First-principles data

Q: What does DFT (PBEsol) give for zinc blende gallium monoarsenide (P = 2 GPa)?
A: The bulk modulus B is 79 GPa.
Experimentally, GaAs (cubic, F-43m) at ambient pressure has a bulk modulus of 75 GPa.

Task: estimate the r2SCAN meta-GGA result for tetragonal intermetallic Zr$_2$Ni (I4/mcm).
Answer: ρλ figure of merit for c-axis transport 17.39 10⁻¹⁶ Ω m²

Q: What does DFT (PBEsol) give for Ga2PN (P-4m2)?
A: The VRH shear modulus G is 66.37 GPa, the E$_{Hill}$ is 167.7 GPa, the c$_{11}$ is 218.6 GPa, the c$_{12}$ is 51.14 GPa, the c$_{13}$ is 87.64 GPa and the c$_{33}$ is 174.0 GPa.

Task: estimate the PBE+D3(BJ) result for rock salt strontium monosulfide (biaxial ε$_∥$ = -0.75%, (001) plane).
Answer: calculated E$_{gap}$ 2.44 eV
In experiments on unstrained SrS (Fm-3m), the band gap is 4.1 eV (298 K).

Q: What does DFT (PBEsol) give for AlB2-type ZrB2 (P6/mmm) (+1.6% uniaxial strain along [11-20], other dimensions held)?
A: The electron-phonon coupling constant λ is 0.119 and the electronic mean free path ℓ at 300 K is 48.22 nm.

Q: What does r2SCAN+D4 give for rhombohedral ZnSiN$_2$ (zinc silicon nitride) (R3m) (biaxial ε$_∥$ = +0.75%, (0001) plane)?
A: The cell volume per atom is 10.5 Å³ per atom.

Q: What does MS2 give for tetragonal ordered Ge$_{0.25}$Si$_{0.75}$ (P$\bar{4}$m2)?
A: The calculated minimum vertical band gap is 1.081 eV.

Q: What does PET-OMAD-S (machine-learned potential) give for C40 NbSi2 (P6422)?
A: The cell volume per atom is 14.4 Å³ per atom.
In the lab, it shows a volume of 14.60 Å³/atom (diffraction).

Task: estimate the DFT (PBEsol) result for Cr2B (I4/mcm).
Answer: calculated E$_{gap}$ 0.00 eV
In the lab, it shows a band gap of 0 eV (tetragonal, metallic, no gap).

Task: estimate the DFT (PBEsol) result for tetragonal NaZnGe (sodium zinc germanide) (P4/nmm).
Answer: crystal density 4.485 g/cc, average distance from each atom to its closest neighbor 2.726 Å, cell parameter a 3.982 Å, c-axis lattice parameter 7.519 Å and average Zn-site bond length (8 nearest neighbors) 2.700 Å

Q: What does rSCAN give for wurtzite boron nitride?
A: The hole conductivity effective mass (directional harmonic mean) is 0.668 m₀.

Task: estimate the DFT (PBEsol) result for zinc-blende AlP (F-43m).
Answer: crystal density 2.350 g/cc, average distance from each atom to its closest neighbor 2.369 Å, cell parameter a 5.471 Å and average P-site bond length (4 nearest neighbors) 2.369 Å
Experimentally, it has a density of 2.424 g/cm³ (zincblende, calculated from unit cell) and a = 5.45 Å (300 K).

Q: What does PBEsol+SOC give for rhombohedral ZrMoSi$_2$ (zirconium molybdenum silicide) (R$\bar{3}$m) (in the ZrTaSi$_2$ lattice)?
A: The N(E) within ~0.2 eV of E$_F$ is 0.642 states/eV per atom and the Fermi-surface average of v$_F$ is 3.291 10⁵ m/s.

Q: What does DFT (PBEsol) give for alpha-NaFeO2-type potassium bismuth disulfide?
A: The calculated E$_{gap}$ is 1.40 eV.
In experiments on it, the band gap is 1.55 eV (powder, diffuse reflectance).

Q: What does EAM (force field) give for 4H hexagonal metallic silver (biaxial ε$_∥$ = -4.5%, (0001) plane)?
A: The cell volume per atom is 16.2 Å³ per atom.
In the lab, unstrained Ag (P63/mmc) shows a volume of 18.04 Å³/atom (diffraction).

Q: What does PET-OMAD-S (machine-learned potential) give for L12 CuAu$_3$ (in the LiAu$_3$ lattice)?
A: The isotropic aggregate V$_P$ is 3.345 km/s, the transverse acoustic velocity v$_T$ in polycrystalline form is 1.377 km/s and the elastic-constant Debye temperature T$_D$ is 184.9 K.

Q: What does DFT-LDA give for tetragonal Zn$_2$SO (P$\bar{4}$m2)?
A: The cell volume per atom is 14.8 Å³ per atom.

Task: estimate the DFT-LDA result for hexagonal intermetallic Ti$_2$Ga (P6$_3$/mmc) (biaxial ε$_∥$ = -4.5%, (0001) plane).
Answer: N(E) within ~0.2 eV of E$_F$ 0.890 states/eV per atom, E$_{strained}$ − E$_{unstrained}$ 69.31 meV atom⁻¹ and average in-plane normal stress (+ tensile, − compressive) -17.88 GPa

Q: What does PET-MAD-S 1.6+D3(BJ) (machine-learned potential) give for tetragonal ordered Sc$_{0.5}$Al$_{0.5}$N (P$\bar{4}$m2) (-2.4% biaxial strain in (001), no Poisson relaxation) (remark: without LO-TO splitting)?
A: The highest Γ-point phonon frequency is 737 1/cm.

Task: estimate the r2SCAN meta-GGA result for alpha-aluminium.
Answer: ρ(300 K) 2.1 μΩ-cm
In the lab, it shows a resistivity of 2.655 μΩ cm (293 K, 99.96% pure).

Q: What does r2SCAN meta-GGA give for rock-salt YS (Fm-3m)?
A: The electron-phonon coupling constant λ is 0.752 and the electronic mean free path ℓ at 300 K is 4.025 nm.

Q: What does DFT (PBEsol) give for tetragonal HfAl$_3$ (hafnium trialuminide) (I4/mmm) (in the TiAl$_3$ lattice)?
A: The average distance from each atom to its closest neighbor is 2.699 Å and the average Hf-site bond length (12 nearest neighbors) is 2.810 Å.

Task: estimate the DFT (PBEsol) result for vacancy-ordered double perovskite cesium hexaiodotellurate(IV).
Answer: cell parameter a 11.61 Å, crystal density 4.904 g/cc, average distance from each atom to its closest neighbor 3.193 Å, shortest Te nearest-neighbour distance 2.932 Å and longest Te–X distance (X = first-shell neighbor) 2.932 Å
Experimentally, Cs2TeI6 (Fm-3m) has a = 11.589 Å (10 K, time-of-flight neutron powder diffraction) and a density of 4.7 g/cm³ (cubic).

Task: estimate the DFT-LDA result for orthorhombic In$_2$AlN$_3$ (indium aluminum nitride) (Imm2).
Answer: calculated E$_{gap}$ 0.82 eV

Q: What does WC give for cubic ordered PbSe$_{0.75}$S$_{0.25}$ (Pm$\bar{3}$m) (remark: doubtful: it includes the strain energy of another functional's geometry)?
A: The formation energy referenced to the Fm$\bar{3}$m phases of PbSe and PbS is 9.564 meV atom⁻¹.

Q: What does PET-OMAD-S (machine-learned potential) give for δ-AuSn (P63/mmc) (+2% biaxial strain in the (11-20) plane)?
A: The E$_{strained}$ − E$_{unstrained}$ is 5.522 meV atom⁻¹ and the average in-plane normal stress (+ tensile, − compressive) is 1.917 GPa.

Q: What does SevenNet-0 (machine-learned potential) give for NbMoHfC (P-6m2)?
A: The lowest zone-centre optic mode frequency (negative when imaginary) is 35.53 1/cm.

Task: estimate the DFT (PBEsol) result for Cu3Au-type ZrIr$_3$.
Answer: N(E) within ~0.2 eV of E$_F$ 0.687 states/eV per atom, Fermi-surface average of v$_F$ 5.194 10⁵ m/s, VRH shear modulus G 166.7 GPa, E$_{Hill}$ 422.1 GPa, c$_{11}$ 446.9 GPa and c$_{12}$ 227.1 GPa

Task: estimate the PET-MAD-S 1.6+D3(BJ) (machine-learned potential) result for hexagonal InGaO3 (P63/mmc).
Answer: cell volume per atom 11.4 Å³ per atom
As measured, it has a volume of 11.42 Å³/atom (diffraction).

Q: What does DFT (PBEsol) give for trigonal ordered Nb$_{0.5}$Ta$_{0.5}$N (P$\bar{3}$m1)?
A: The cell volume per atom is 10.6 Å³ per atom.

Q: What does DFT (PBE) give for orthorhombic ordered Zr$_{0.25}$Ti$_{0.75}$O$_2$ (C222)?
A: The formation energy referenced to the I41/amd phases of TiO$_2$ and ZrO$_2$ is 16.02 meV atom⁻¹.

Q: What does PBEsol+D3(BJ) give for Rb (Im-3m)?
A: The N(E) within ~0.2 eV of E$_F$ is 0.875 states/eV per atom and the Fermi-surface average of v$_F$ is 7.220 10⁵ m/s.